At the r2SCAN level, Zn5S3Se2 in Cm (+3% uniaxial strain along [001]) shows a hole mass (harmonic mean over directions) of 0.361 m_e, an energy relative to the unstrained cell of 6.474 meV/atom and a uniaxial stress, positive in tension of 3.410 GPa.
According to PBE, Cu3Co in P4/mmm has a density of 8.811 g/cm³, a mean distance to the nearest neighbour of 2.494 Å, a lattice constant a of 4.271 Å, a lattice constant c of 2.579 Å and a mean distance from the Cu site to its 8 nearest neighbours of 2.494 Å.
According to PBEsol, Li2BeSiO4 in C2221 (-1% biaxial strain in the (001) plane) has a volume of 9.0 Å³/atom. Measurements on unstrained Li2BeSiO4 (Pc) find a volume of 8.88 Å³/atom (diffraction).
According to PBE, a sheet of tin disulfide (SnS₂) (uniaxial strain of +2% parallel to the shortest primitive vector) has an ionization energy of 6.85 eV.
At the MACE-MPA-0 (machine-learned potential) level, NaYC2O6 in C2 (+1.6% uniaxial strain along [100], other dimensions held) shows an energy relative to the unstrained cell of 0.854 meV/atom and a uniaxial stress, positive in tension of 1.348 GPa.
According to HSE06@PBE, lead tin fluoride (PbSnF₄) in No. 20 (biaxial ε∥ = +1%, (010) plane) has a calculated smallest direct gap of 4.170 eV. In the lab, unstrained PbSnF4 (fluorite, Fm-3m) shows a band gap of 3.5 eV (quenched to room temperature).
At the PBE level, yttrium scandate (YScO₃) in No. 140 (remark: doubtful: it includes the strain energy of another functional's geometry) shows an energy relative to the R-3c structure of 108.9 meV/atom.
At the PBEsol level, Sc₂GaAlO₆ in No. 146 shows a lattice constant a of 5.123 Å, a lattice constant c of 13.47 Å, a density of 4.600 g/cm³ and a mean distance to the nearest neighbour of 1.938 Å.
According to r2SCAN, Ta₃Si₄C₅Ge₂ in No. 8 has a mean distance from the Ta site to its first shell of neighbours of 2.154 Å.
At the r2SCAN level, Ba₂Hf₂Se₃Te₃ in No. 187 shows a calculated band gap of 0.00 eV.
At the PBEsol level, LiInAsCl in No. 160 (remark: doubtful) shows a hole mass (harmonic mean over directions) of 0.170 m_e.
At the PET-MAD-S 1.6 (machine-learned potential) level, Nb2CN in R-3m shows a lowest optical phonon at the zone centre (negative if imaginary) of 158.8 cm⁻¹.
According to r²SCAN+rVV10, HMnO₂ in No. 31 (remark: not the ground state) has a largest spin moment on one atom of 3.312 μB.
At the SevenNet-l3i5 (machine-learned potential) level, Lu2O3 in R-3c shows a volume of 13.6 Å³/atom. Measurements on Lu2O3 (I213) find a volume of 14.02 Å³/atom (diffraction).
At the PET-MAD-S 1.6+D3(BJ) (machine-learned potential) level, BiSb₃SeTe₅ in No. 160 (uniaxial strain ε = -1.5% along [11̄00]) shows a volume of 32.1 Å³/atom.
According to PBEsol, Co₃Cu₃Sn₂ in No. 25 (uniaxial strain ε = -2.25% along [010]) has a net magnetic moment of 0.26 μB/atom.
At the PBE level, GdSc3O6 in Cm shows a formation energy of -3.41 eV/atom.
At the PBEsol level, a sheet of tin selenide (SnSe) (both in-plane lattice constants changed by +4.5%) shows an ionization energy of 4.81 eV.
According to PBE+SOC, NiAs in F-43m (remark: doubtful) has a mean Fermi velocity of 6.269 10⁵ m/s.
According to PET-OMat-S (machine-learned potential), ZrTiSi₂ in No. 47 has a lowest optical phonon at the zone centre (negative if imaginary) of -79.14 cm⁻¹.
At the GW (G₀W₀@LDA) level, Mo2S3Te in P3m1 shows a calculated band gap of 0.77 eV.
According to LDA, ScTaAl₂As₂ in No. 22 has a lowest optical phonon at the zone centre (negative if imaginary) of 101.2 cm⁻¹.
According to WC, SrSe₂ in No. 140 (with the lattice vectors of SrS₂) has a shear modulus (Hill average) of 37.66 GPa, a Young's modulus (Hill average) of 99.26 GPa, an elastic constant C11 of 134.5 GPa, an elastic constant C12 of 95.47 GPa and an elastic constant C13 of 62.58 GPa.
At the SevenNet-l3i5+D3(BJ) (machine-learned potential) level, LaYTa2O8 in P2 shows a bulk modulus of 139 GPa.
According to PET-OMat-S (machine-learned potential), CeYCo₄Si₄ in No. 12 has a formation energy of -0.80 eV/atom.
At the PBEsol level, Hf₂V₂N₃ in No. 160 shows a formation energy of -1.38 eV/atom.
According to PET-MAD-S 1.6 (machine-learned potential), MgHgS₂ in No. 123 has a lowest optical phonon at the zone centre (negative if imaginary) of 76.64 cm⁻¹.
At the PBE+D3 level, rutile tin dioxide (+3% (001) biaxial strain, out-of-plane dimension fixed) shows a lowest optical phonon at the zone centre (negative if imaginary) of 112.2 cm⁻¹.
According to PBE, wurtzite SnC in P63mc has a volume of 16.4 Å³/atom.
According to PBEsol, Ag2PdPbO4 in I-4m2 (remark: doubtful) has a lattice constant c of 10.56 Å.
At the LDA level, a sheet of TiSnSe4 (+1.5% biaxial strain in its plane) (remark: without LO-TO splitting) shows a highest zone-center phonon frequency of 263 cm-1.
At the r2SCAN level, Zn₂SnSiO₆ in No. 146 (biaxial ε∥ = +2%, (112̄0) plane) shows a lattice constant c of 13.52 Å, a density of 6.155 g/cm³, a mean distance to the nearest neighbour of 1.871 Å, a shortest distance from Sn to its first shell of neighbours of 2.035 Å, a longest distance from Sn to its first shell of neighbours of 2.152 Å and a strain normal to the (11-20) plane of -1.530 %.